## HfZr3N4 [P4/mmm]
r²SCAN results
volume: 11.9 Å³/atom

## δ-titanium hydride, under biaxial strain of -4.5% in the (001) plane
PBEsol results
phonon-limited resistivity at 300 K: 16.4 μΩ cm
expt.: unstrained TiH2 (Fm-3m): resistivity 71 μΩ cm (polycrystal, 298 K, AC impedance at 10 Hz)

## InAlN2 [P3m1], under biaxial strain of -2.4% in the (10-10) plane
PBEsol results
shear modulus (Hill average): 72.84 GPa
Young's modulus (Hill average): 192.9 GPa
energy relative to the unstrained cell: 14.98 meV/atom
mean in-plane stress, positive in tension: -7.790 GPa
Poisson's ratio (Hill average): 0.324

## hexagonal diamond silicon, +0.8% [11-20] uniaxial strain
rSCAN results
energy relative to the unstrained cell: 0.720 meV/atom
uniaxial stress, positive in tension: 1.437 GPa